crystal	symmetry	case	functional	average volume per atom [Å³ per atom]	experiment
In2Al5As4Sb3	R3m	+1.5% uniaxial strain along [0001]	PBEsol	27.2	-
NpS	Fm-3m	-	r²SCAN	22.0	-
W2CoAl3	R-3m	-3% biaxial strain parallel to (0001)	r²SCAN	12.9	-
Hg2CdSTe2	I-4m2	-	r²SCAN	32.1	-
CoCuAl2	I4/mmm	[110] axis strained uniaxially by -1%	PBEsol	12.0	-
HfIr2VO8	C222	-	PBEsol	12.2	-
eta-AuSn4	Ccce	initial space group Ccce	PBEsol	24.9	AuSn4 (Aea2): volume 24.84 Å³/atom (diffraction)
Hf4TiPt3	Cmmm	-	GAM	18.6	-